Simulation summary

* MgAu2CoC in P4/mmm, tetragonal: rev-vdW-DF2 volume 14.3 Å³ per atom
* YPdAl5 in P4/mmm, tetragonal, under uniaxial strain of -0.5% in the [100] direction: HISS+SOC density of states within about 0.2 eV of the Fermi level 0.255 states/eV per atom
* TaTiSi4 in P2/c, -1.5% biaxial strain in the (100) plane: r²SCAN longest distance from Ta to its first shell of neighbours 3.211 Å, strain normal to the (100) plane 0.674 %
* Sc2HfTiRu2Co2 in P4mm, tetragonal, +1.12% [001]/[110] shear strain: r²SCAN density of states within about 0.2 eV of the Fermi level 0.391 states/eV per atom, spin polarisation near the Fermi level 38.99 %, largest spin moment on one atom 1.241 μB, energy relative to the unstrained cell 0.404 meV/atom, shear stress 0.767 GPa
* LiF5 in I41/amd, tetragonal: optB88-vdW mean electron effective mass 0.48 electron masses
* Sr3SnGe5P6 in Cm, monoclinic, cell parameters taken from Ca3SnGe5P6: LDA theoretical band gap 0.00 eV
* cubic perovskite CaVO3: r²SCAN net magnetic moment 0.20 μB per atom
* BeZn3Te4 in P-4m2: AM05 (remark: doubtful: it includes the strain energy of another functional's geometry) formation energy -0.37 eV per atom
* Ca3HfTiO7 in I4mm, tetragonal, at 12 GPa: r²SCAN volume 12.2 Å³ per atom
* SnY4S7 in P-3m1, trigonal: vdW-DF-cx formation energy -1.98 eV per atom
* SrAu2GeS4 in I222, orthorhombic: revPBE0 onset of strong absorption (10 per μm) 3.712 eV, reflectance at 589 nm 20.93 %, refractive index at 589 nm 2.687, extinction coefficient at 589 nm 0.000, refractive index at 193 nm 2.630, extinction coefficient at 193 nm 1.726
* Nb3Cr3Ge2 in R32, rhombohedral: PET-OMat-S (machine-learned potential) lowest optical phonon at the zone centre (negative if imaginary) 128.4 cm⁻¹
* Pt7Ge3Si in P-6m2: SevenNet-l3i5 (machine-learned potential) formation energy -0.36 eV per atom
* chalcopyrite AgInTe2: PET-OMAD-S+D3(BJ) (machine-learned potential) elastic constant C44 20.76 GPa, Poisson's ratio (Hill average) 0.365, longitudinal speed of sound in a polycrystal 3.331 km/s, transverse speed of sound in a polycrystal 1.537 km/s, elastic Debye temperature 162.5 K [measured: longitudinal speed of sound = 3.159 km/s (diamond-like, ceramic, ultrasonic resonance interference), transverse speed of sound = 1.516 km/s (diamond-like, ceramic, ultrasonic resonance interference), Debye temperature = 156 K (chalcopyrite, calorimetric, 0 K value, low-temperature specific heat)]
* Cu4FeAl5 in P4/mmm, tetragonal: MACE-MPA-0 (machine-learned potential) volume 12.8 Å³ per atom
* SbIn3S4Te2 in Cm, monoclinic, under uniaxial strain of -1.6% in the [001] direction: PET-OMAD-S+D3(BJ) (machine-learned potential) volume 28.7 Å³ per atom